1. Bi3SbS6 (P21/m, no. 11): r2SCAN+rVV10 formation energy per atom -0.39 eV atom⁻¹
2. AgAlTe2 (silver aluminum ditelluride) (I-42d, no. 122), light: 520, lifetime: 1, gap: HSE06, bands: semilocal, shift: 0.34: HSE06, with r2SCAN's spin-orbit correction and a shift set by hand (remark: with an input set by hand) computed band gap Eg in the photovoltaic cell 2.27 eV; vs measured: band gap = 2.27 eV (chalcopyrite, direct)
3. Mg2Ni7 (C2/m, no. 12): DFT (r2SCAN) largest atomic magnetic moment 0.53 μB, net magnetization 0.34 T, absolute spin polarisation at the Fermi level 56 %, magnetic energy difference ΔE = E_other − EFM (lowest-energy other order) 16 meV per magnetic atom
4. HgBeSe2 (I-42d): DFT (r2SCAN) density ρ 6.82 g/cm³, E_hull (compound itself excluded from the hull) 30 meV per atom, cohesive energy Ec 2.90 eV atom⁻¹
5. Ca3LaSb3 (P213, no. 198), (100) face: r2SCAN+rVV10 γ_surf 0.91 J/m²
6. PtVO4 (I41md, no. 109): r2SCAN+U shear modulus μ 107 GPa, modulus of elasticity 283 GPa
7. LiAgO2 (P21/c, no. 14): DFT (r2SCAN) shear modulus μ 30 GPa, modulus of elasticity 79 GPa
8. MnCo5Ga4 (P4/mmm, no. 123): DFT (r2SCAN) formation energy per atom -0.20 eV atom⁻¹
9. Ca3Al2N4 (C2/c, no. 15): DFT (r2SCAN) atomic volume 13.2 Å^3/atom; vs measured: volume = 13.42 Å³/atom (293 K, diffraction)
10. GaCrTeO6 (P42nm, no. 102): r2SCAN+U computed bandgap 2.26 eV
11. Mg3VO4 (P2/c, no. 13): r2SCAN+U largest atomic magnetic moment 2.20 μB, net magnetization 0.00 T, magnetic energy difference ΔE = E_other − EFM (lowest-energy other order) -144 meV per magnetic atom
12. Pr2NiCoO6 (P21/c, no. 14): r2SCAN+U atomic volume 11.3 Å^3/atom